MoS2, isolated sheet, -0.5% uniaxial strain along the shortest lattice vector / PBE / IP 5.92 eV
cubic FeMo7 [Im-3m, No. 229] / PBE / volume per atom 15.3 Å^3/atom
orthorhombic Al4P3As [Amm2, No. 38] / PBEsol / relative permittivity εr (electronic contribution, averaged over directions) 8.676 / zero-frequency electronic refractive index (directional average) 2.946
CdZnSeTe [Pmm2] / LDA / volume per atom 24.8 Å^3/atom
trigonal Ag2Sn3 [P-3m1, No. 164], uniaxial strain ∥ [11-20]: -1% / PET-OMat-S (machine-learned potential) (remark: doubtful: it relaxed to a cell whose proportions differ from the given one's by over 8%) / strain energy per atom 0.019 meV/atom / σ (uniaxial, tension positive) -0.044 GPa
orthorhombic Cu3Sn [Pmmn, No. 59] / PBE / lattice parameter along the a axis 4.333 angstrom / unit-cell edge length b 5.544 angstrom / c 4.878 angstrom / ρ 8.765 g/cm^3 / mean nearest-neighbour distance 2.640 angstrom; vs lab value: a = 4.32, b = 5.49, c = 4.74 Å (diffraction, on the paper's own axes), density = 8.9 g/cm³ (orthorhombic Cu3Ti type)
tetragonal W3MoO12 [P4, No. 75], -1.5% (001) biaxial strain / PBE / lattice parameter along the a axis 5.212 angstrom / ρ 6.266 g/cm^3 / mean nearest-neighbour distance 1.819 angstrom / shortest Mo–X distance (X in the first shell) 1.719 angstrom / d_max from Mo to its first coordination shell 1.901 angstrom
GaSe, isolated sheet, +1.5% uniaxial strain along the shortest lattice vector / HSE06@PBE / electron affinity 3.57 eV
tetragonal WO3 [P4/ncc, No. 130], +3.6% (001) biaxial strain / r2SCAN / mean in-plane stress (negative in compression) 9.498 GPa
orthorhombic InAl5P2As4 [Pmm2, No. 25], +1.2% (010) biaxial strain / PET-OMat-S (machine-learned potential) / volume per atom 23.9 Å^3/atom
orthorhombic CrNbO4 [Cmmm, No. 65], spin polarisation off / PBEsol+U (remark: doubtful: it includes the strain energy of another functional's geometry) / energy difference ΔE relative to the ferromagnetically initialised solution 2731 meV per Cr atom
2H-WS2 [P63/mmc, No. 194] / PBE0 / computed E_gap 2.27 eV; vs lab value: band gap = 1.4 eV (layered van der Waals crystal, 300 K, ionic liquid-gated ambipolar transistor transfer curves)
B2 PdAl / MACE-MPA-0 (machine-learned potential) / volume per atom 14.4 Å^3/atom
hexagonal ZnO [P63mc, No. 186] / LDA / directionally averaged hole effective mass (harmonic mean) 0.324 mₑ; vs lab value: ZnO (wurtzite, P63mc): hole mass = 0.59 m_e
trigonal KTlCl2 [P-3m1, No. 164] / PBE / volume per atom 33.5 Å^3/atom
orthorhombic CaMnAsBr [Pmm2, No. 25] / PET-OMat-S (machine-learned potential) (remark: not the ground state) / formation energy -0.70 eV atom⁻¹
Ti2Sn3S5Se5 [P3m1], +3% biaxial strain in the (0001) plane / PBE+D3(BJ) / strain energy per atom 15.98 meV/atom / mean in-plane stress (negative in compression) 3.697 GPa
trigonal SnSi7C8 [P3m1, No. 156] / r2SCAN / directionally averaged hole effective mass (harmonic mean) 0.608 mₑ
α-GeSe [Pnma, No. 62] / rSCAN / computed E_gap 1.03 eV; vs lab value: band gap = 1.0 eV (single crystal, optical absorption)
orthorhombic CaMnO3 [Pnma, No. 62] / revPBE (remark: not the ground state) / largest local spin magnetic moment μ_spin 2.764 μ_B; vs lab value: ordered moment = 2.6 μB (perovskite, for Mn, neutron diffraction)
trigonal Zr10Al7 [P-31m, No. 162] / PBEsol / DOS within ~0.4 eV of EF 0.982 states/eV per atom
PdTe2, isolated sheet, under an in-plane biaxial strain of +2% / optB88-vdW / directionally averaged hole effective mass (harmonic mean) 1.316 mₑ / strain energy per atom 5.274 meV/atom / average in-plane stress (tensile positive) 0.632 N/m
monoclinic VNbAs2Cl2 [P2/m, No. 10], biaxially strained by +3% in the (010) plane, cell otherwise fixed / r2SCAN / net magnetization 0.00 μB per atom
tetragonal Ba2SnZrO6 [P4/mmm, No. 123] / r2SCAN (remark: without LO-TO splitting) / highest phonon wavenumber at q = 0 (without LO–TO splitting) 711 1/cm